Calculated properties

Ti$_3$N$_2$ (space group R-3c) by PBEsol+DMFT at 600 K -> magnetic-ion character at the poorer band edge in DMFT, set to 0 if gapless or if a wide band determines the gap 0.00 %
Cu$_2$WO$_5$ (10-1) surface (space group C2/m) by DFT (r2SCAN) -> surface formation energy 0.29 J m-2
MnGaGe (space group P4/nmm) by PBEsol+DMFT at 600 K with a fixed double counting, paramagnetic -> DMFT-calculated electronic gap of the paramagnet 0.0 eV, largest DMFT instantaneous local moment m$_{inst}$ along the spin quantisation axis 3.00 μB, largest screened local moment along one axis from paramagnetic DMFT 2.60 μB
KInSe$_2$ (110) surface (space group I4/mcm) by DFT (r2SCAN) -> ionisation energy 3.78 eV
Mo$_2$C (space group P-31m) by DFT (r2SCAN) -> ΔH$_f$ -0.11 eV/atom [lab value: Mo2C (hexagonal, P63/mmc): formation enthalpy = -11 kcal/mol, or -0.159 eV/atom]
C$_6$O$_2$F$_4$ (space group P2$_1$/c) by r2SCAN+rVV10 -> ΔH$_f$ -0.79 eV/atom
BaNiGe$_2$ (space group Cmcm) by DFT (r2SCAN) -> net magnetic moment μ 0.00 μ_B/atom
Fe2NdGe2 (space group No. 139) by DFT (r2SCAN) -> mean atomic volume 17.6 Å3/atom
FePd4 (space group I4/m) by DFT (r2SCAN) -> bulk elastic modulus 184 GPa
Li$_3$V$_5$O$_8$ (space group R-3m) by hybrid DFT (HSE06) -> calculated band-gap energy 1.27 eV
CsY2CuSe4 (space group Cmcm) by hybrid DFT (HSE06) -> calculated band-gap energy 1.79 eV
YCrB$_4$ (space group Pbam), no spin by r2SCAN+rVV10 -> calculated smallest direct gap 0.36 eV [lab value: YCrB4 (Pbam): band gap = 0.17 eV]
Ir$_3$Zn$_2$Si (space group Cmmm) by DFT (r2SCAN) -> bulk elastic modulus 250 GPa
Sc5S7 (space group C2/m) by DFT (r2SCAN) -> ΔH$_f$ -2.16 eV/atom
Fe6Ga2Al (space group C2/m) by DFT (r2SCAN) -> maximum local magnetic moment 2.73 μB, magnetisation μ$_{0M}$ 1.58 T, abs((N_↑ − N_↓)/(N_↑ + N_↓)) at E$_F$ 10 %, magnetic energy difference ΔE = E$_{other}$ − E$_{FM}$ (lowest-energy other order) 63 meV per magnetic atom
Tm$_2$Mn$_{12}$InSn$_{11}$ (space group P-6m2) by DFT (r2SCAN) (remark: 4f moments left out; the magnetic order is undecided) -> maximum local magnetic moment 3.76 μB, magnetisation μ$_{0M}$ 0.95 T, abs((N_↑ − N_↓)/(N_↑ + N_↓)) at E$_F$ 40 %, magnetic energy difference ΔE = E$_{other}$ − E$_{FM}$ (lowest-energy other order) 3 meV per magnetic atom
Ba$_4$Nb$_4$O$_{11}$ (space group P4/mmm) by DFT (r2SCAN) -> α²F-weighted log-average phonon energy from r2SCAN 34.6 meV, r2SCAN product λ⟨ω²⟩ of EPC constant and mean square phonon frequency 380 meV²
TiV$_5$ (space group C2/m) by DFT (PBEsol) -> density 6.21 g/cm^3, energy relative to the most stable decomposition products 43 meV per atom, density of states at the Fermi level 1.82 per eV per atom
B$_{18}$H$_{16}$S$_2$ (space group P2$_1$/c) by DFT (r2SCAN) -> mean atomic volume 11.3 Å3/atom [lab value: volume = 10.87 Å³/atom (diffraction)]
CaMn$_6$Sn$_6$ (space group P6/mmm) by DFT (r2SCAN) -> mean atomic volume 19.7 Å3/atom
Na6Ca3U2O12 (space group C2), (100) surface by DFT (r2SCAN) -> surface formation energy 1.25 J m-2
CdAs$_2$ (space group I4$_1$22) by AFQMC on cohesion (against r2SCAN+rVV10) -> AFQMC correction to the cohesive energy -0.21 eV/atom
LiCa$_3$RuO$_6$ (space group R-3c) by DFT (r2SCAN) -> ΔH$_f$ -2.52 eV/atom
RbGa$_3$ (101) surface (space group I-4m2) by DFT (r2SCAN) (remark: may be polar) -> surface formation energy 0.46 J m-2